Crystal; Space group; Theory; Result; expt.
delafossite CuScO2; R-3m, no. 166; r2SCAN+U; "highest zone-centre vibrational wavenumber excluding the longitudinal-optical (LO) shift 693 1/cm; ratio of strongest-line to total infrared intensity (I_max/I_tot) 71 %; integrated intensity of the strongest infrared band 2117 km/mol per formula unit; summed intensity of all IR-active modes per unit volume 58.78 km/mol per Å³; wavenumber of the most intense infrared absorption band 352 1/cm"; -
SeO2; P42/mbc, no. 135; r2SCAN+rVV10; "highest zone-centre vibrational wavenumber excluding the longitudinal-optical (LO) shift 937 1/cm; wavenumber of the most intense Raman band in the 120–400 cm⁻¹ region 248 1/cm; absolute Raman efficiency of the dominant line in the 120–400 cm⁻¹ window 526.8 10⁻⁹ per cm and steradian; area of the most intense Raman band in the 120–400 cm⁻¹ range as a percentage of the full-spectrum area 17 %; total Raman dS/dΩ (non-LO modes, 120–400 cm⁻¹) 1275.6 10⁻⁹ per cm and steradian"; -
LaAg4Cd7; I-4, no. 82; r2SCAN; "highest zone-centre vibrational wavenumber excluding the longitudinal-optical (LO) shift 166 1/cm; minimum optical vibrational frequency 25 1/cm; in-phase vibration frequency of La and its periodic replicas 68 1/cm"; -
AgCuRh2O4; P-3m1; r2SCAN+U; "highest zone-centre vibrational wavenumber excluding the longitudinal-optical (LO) shift 688 1/cm; ratio of strongest-line to total infrared intensity (I_max/I_tot) 51 %; integrated intensity of the strongest infrared band 2007 km/mol per formula unit; summed intensity of all IR-active modes per unit volume 41.73 km/mol per Å³; wavenumber of the most intense infrared absorption band 542 1/cm"; -
Si3Te2O12; R-3, no. 148; r2SCAN; "highest zone-centre vibrational wavenumber excluding the longitudinal-optical (LO) shift 1157 1/cm; intensity of the strongest IR band in the 770–1250 cm⁻¹ region relative to the total IR intensity at all frequencies 26 %; IIR of the most intense line in the range 770–1250 cm⁻¹ 3863 km/mol per formula unit; summed intensity of all IR-active modes within 770–1250 cm⁻¹ per unit volume 47.10 km/mol per Å³; frequency of the most intense IR-active phonon from 770 to 1250 cm⁻¹ 956 1/cm"; -
rhombohedral NdAl3(BO3)4; -; r2SCAN; "highest zone-centre vibrational wavenumber excluding the longitudinal-optical (LO) shift 1373 1/cm; wavenumber of the most intense Raman band above 50 cm⁻¹ 1026 1/cm; Raman efficiency of the most intense line above 50 cm⁻¹ 11.2 10⁻⁹ per cm and steradian; area of the dominant Raman line normalised to that of the whole spectrum 24 %; Raman efficiency summed over all non-longitudinal modes above 50 cm⁻¹ 47.3 10⁻⁹ per cm and steradian"; highest zone-centre phonon = 1367 cm⁻¹ (powder, IR absorption in KBr)
La3Lu5Pd4; P4/mmm, no. 123; r2SCAN; "highest zone-centre vibrational wavenumber excluding the longitudinal-optical (LO) shift 136 1/cm; minimum optical vibrational frequency 22 1/cm; in-phase vibration frequency of La and its periodic replicas 54 1/cm"; -
RbPrCdSe3; Cmcm; r2SCAN+rVV10; "highest zone-centre vibrational wavenumber excluding the longitudinal-optical (LO) shift 204 1/cm; ν (strongest Raman line) 179 1/cm; Raman efficiency of the most intense line above 50 cm⁻¹ 464.0 10⁻⁹ per cm and steradian; area of the dominant Raman line normalised to that of the whole spectrum 43 %; Raman efficiency summed over all non-longitudinal modes above 50 cm⁻¹ 1069.9 10⁻⁹ per cm and steradian"; -
delafossite CuCoO2; -; r2SCAN+U; "highest zone-centre vibrational wavenumber excluding the longitudinal-optical (LO) shift 738 1/cm; ratio of strongest-line to total infrared intensity (I_max/I_tot) 80 %; integrated intensity of the strongest infrared band 1128 km/mol per formula unit; summed intensity of all IR-active modes per unit volume 35.79 km/mol per Å³; wavenumber of the most intense infrared absorption band 618 1/cm"; -
Hf3ZrO8; I-42m, no. 121; r2SCAN; "highest zone-centre vibrational wavenumber excluding the longitudinal-optical (LO) shift 718 1/cm; wavenumber of the most intense Raman band in the 120–400 cm⁻¹ region 310 1/cm; absolute Raman efficiency of the dominant line in the 120–400 cm⁻¹ window 257.0 10⁻⁹ per cm and steradian; area of the most intense Raman band in the 120–400 cm⁻¹ range as a percentage of the full-spectrum area 54 %; total Raman dS/dΩ (non-LO modes, 120–400 cm⁻¹) 306.3 10⁻⁹ per cm and steradian"; -
Y2Hf2O7 pyrochlore; -; r2SCAN; "highest zone-centre vibrational wavenumber excluding the longitudinal-optical (LO) shift 800 1/cm; wavenumber of the most intense Raman band in the 120–400 cm⁻¹ region 311 1/cm; absolute Raman efficiency of the dominant line in the 120–400 cm⁻¹ window 165.1 10⁻⁹ per cm and steradian; area of the most intense Raman band in the 120–400 cm⁻¹ range as a percentage of the full-spectrum area 58 %; total Raman dS/dΩ (non-LO modes, 120–400 cm⁻¹) 200.4 10⁻⁹ per cm and steradian"; -
delafossite SmCuO2; -; r2SCAN+U; "highest zone-centre vibrational wavenumber excluding the longitudinal-optical (LO) shift 660 1/cm; ratio of strongest-line to total infrared intensity (I_max/I_tot) 61 %; integrated intensity of the strongest infrared band 1341 km/mol per formula unit; summed intensity of all IR-active modes per unit volume 33.03 km/mol per Å³; wavenumber of the most intense infrared absorption band 301 1/cm"; -
Ta2Si4O13; P321, no. 150; r2SCAN; "highest zone-centre vibrational wavenumber excluding the longitudinal-optical (LO) shift 1206 1/cm; intensity of the strongest IR band in the 770–1250 cm⁻¹ region relative to the total IR intensity at all frequencies 30 %; IIR of the most intense line in the range 770–1250 cm⁻¹ 6101 km/mol per formula unit; summed intensity of all IR-active modes within 770–1250 cm⁻¹ per unit volume 51.97 km/mol per Å³"; -
Ca2TiO4; Fd-3m, no. 227; r2SCAN+U; "highest zone-centre vibrational wavenumber excluding the longitudinal-optical (LO) shift 739 1/cm; ratio of strongest-line to total infrared intensity (I_max/I_tot) 61 %; integrated intensity of the strongest infrared band 3975 km/mol per formula unit; summed intensity of all IR-active modes per unit volume 68.86 km/mol per Å³; wavenumber of the most intense infrared absorption band 582 1/cm"; -
marcasite-type RuP2; Pnnm, no. 58; r2SCAN; "highest zone-centre vibrational wavenumber excluding the longitudinal-optical (LO) shift 507 1/cm; ratio of strongest-line to total infrared intensity (I_max/I_tot) 42 %; integrated intensity of the strongest infrared band 1128 km/mol per formula unit; summed intensity of all IR-active modes per unit volume 60.75 km/mol per Å³; wavenumber of the most intense infrared absorption band 271 1/cm"; -
TiV2O6; Cm, no. 8; r2SCAN+U; "highest zone-centre vibrational wavenumber excluding the longitudinal-optical (LO) shift 841 1/cm; ratio of strongest-line to total infrared intensity (I_max/I_tot) 21 %; integrated intensity of the strongest infrared band 3233 km/mol per formula unit; summed intensity of all IR-active modes per unit volume 156.51 km/mol per Å³; wavenumber of the most intense infrared absorption band 473 1/cm"; -
K2HgCl4; Cmmm; r2SCAN+rVV10; "highest zone-centre vibrational wavenumber excluding the longitudinal-optical (LO) shift 202 1/cm; wavenumber of the most intense Raman band in the 120–400 cm⁻¹ region 201 1/cm; absolute Raman efficiency of the dominant line in the 120–400 cm⁻¹ window 149.7 10⁻⁹ per cm and steradian; area of the most intense Raman band in the 120–400 cm⁻¹ range as a percentage of the full-spectrum area 59 %; total Raman dS/dΩ (non-LO modes, 120–400 cm⁻¹) 205.6 10⁻⁹ per cm and steradian"; -
KDy2CuO4; P-3m1, no. 164; r2SCAN+U; "highest zone-centre vibrational wavenumber excluding the longitudinal-optical (LO) shift 693 1/cm; ratio of strongest-line to total infrared intensity (I_max/I_tot) 68 %; integrated intensity of the strongest infrared band 3103 km/mol per formula unit; summed intensity of all IR-active modes per unit volume 36.41 km/mol per Å³; wavenumber of the most intense infrared absorption band 269 1/cm"; -
Pa2BeB10; Cmmm; r2SCAN; "highest zone-centre vibrational wavenumber excluding the longitudinal-optical (LO) shift 1352 1/cm; minimum optical vibrational frequency 70 1/cm; root mean square phonon frequency ω_rms 643 1/cm"; -
ScVCoB6; P2/m, no. 10; r2SCAN; "highest zone-centre vibrational wavenumber excluding the longitudinal-optical (LO) shift 1017 1/cm; minimum optical vibrational frequency 115 1/cm; root mean square phonon frequency ω_rms 573 1/cm"; -
HfZr3O8; P-43m, no. 215; r2SCAN; highest zone-centre vibrational wavenumber excluding the longitudinal-optical (LO) shift 733 1/cm; -
BaPd4Sb4; Cmcm, no. 63; r2SCAN; "highest zone-centre vibrational wavenumber excluding the longitudinal-optical (LO) shift 177 1/cm; minimum optical vibrational frequency -35 1/cm"; -
KAgThS3; Cmcm, no. 63; r2SCAN+rVV10; "highest zone-centre vibrational wavenumber excluding the longitudinal-optical (LO) shift 309 1/cm; ν (strongest Raman line) 280 1/cm; Raman efficiency of the most intense line above 50 cm⁻¹ 282.2 10⁻⁹ per cm and steradian; area of the dominant Raman line normalised to that of the whole spectrum 50 %; Raman efficiency summed over all non-longitudinal modes above 50 cm⁻¹ 570.0 10⁻⁹ per cm and steradian"; -
ilmenite-type MnSnO3; -; r2SCAN+U; "highest zone-centre vibrational wavenumber excluding the longitudinal-optical (LO) shift 616 1/cm; ratio of strongest-line to total infrared intensity (I_max/I_tot) 31 %; integrated intensity of the strongest infrared band 1014 km/mol per formula unit; summed intensity of all IR-active modes per unit volume 54.68 km/mol per Å³; wavenumber of the most intense infrared absorption band 442 1/cm"; -
LiY2Mg2AlB12; Pmm2; r2SCAN; highest zone-centre vibrational wavenumber excluding the longitudinal-optical (LO) shift 867 1/cm; -
CoBe2Al4; Cmcm, no. 63; r2SCAN; "highest zone-centre vibrational wavenumber excluding the longitudinal-optical (LO) shift 541 1/cm; minimum optical vibrational frequency 23 1/cm; root mean square phonon frequency ω_rms 293 1/cm"; -
NaPd3Hg5; P4/nmm; r2SCAN; "highest zone-centre vibrational wavenumber excluding the longitudinal-optical (LO) shift 149 1/cm; minimum optical vibrational frequency 20 1/cm; in-phase vibration frequency of Na and its periodic replicas 134 1/cm"; -
BaPd3Sb5; P6/mmm, no. 191; r2SCAN; "highest zone-centre vibrational wavenumber excluding the longitudinal-optical (LO) shift 215 1/cm; minimum optical vibrational frequency -83 1/cm"; -
Bi(IO3)(SO4); P21/c; r2SCAN+rVV10; "highest zone-centre vibrational wavenumber excluding the longitudinal-optical (LO) shift 1179 1/cm; absolute Raman efficiency of the dominant line in the 700–1400 cm⁻¹ window 619.1 10⁻⁹ per cm and steradian; area of the most intense Raman band in the 700–1400 cm⁻¹ range as a percentage of the full-spectrum area 20 %; total Raman dS/dΩ (non-LO modes, 700–1400 cm⁻¹) 1362.8 10⁻⁹ per cm and steradian"; -
Cu3Co2ScO6; P63/mcm, no. 193; r2SCAN+U; "highest zone-centre vibrational wavenumber excluding the longitudinal-optical (LO) shift 741 1/cm; ratio of strongest-line to total infrared intensity (I_max/I_tot) 53 %; integrated intensity of the strongest infrared band 2946 km/mol per formula unit; summed intensity of all IR-active modes per unit volume 43.34 km/mol per Å³; wavenumber of the most intense infrared absorption band 538 1/cm"; -
K2ThS3; C2/m, no. 12; r2SCAN+rVV10; "highest zone-centre vibrational wavenumber excluding the longitudinal-optical (LO) shift 302 1/cm; ν (strongest Raman line) 278 1/cm; Raman efficiency of the most intense line above 50 cm⁻¹ 75.6 10⁻⁹ per cm and steradian; area of the dominant Raman line normalised to that of the whole spectrum 24 %; Raman efficiency summed over all non-longitudinal modes above 50 cm⁻¹ 316.1 10⁻⁹ per cm and steradian"; -
ZrO2; Pca21; r2SCAN; "highest zone-centre vibrational wavenumber excluding the longitudinal-optical (LO) shift 724 1/cm; absolute Raman efficiency of the dominant line in the 120–400 cm⁻¹ window 151.9 10⁻⁹ per cm and steradian; area of the most intense Raman band in the 120–400 cm⁻¹ range as a percentage of the full-spectrum area 16 %; total Raman dS/dΩ (non-LO modes, 120–400 cm⁻¹) 635.6 10⁻⁹ per cm and steradian"; ZrO2 (monoclinic, P21/c): highest zone-centre phonon = 753 cm⁻¹ (powder, Raman spectroscopy)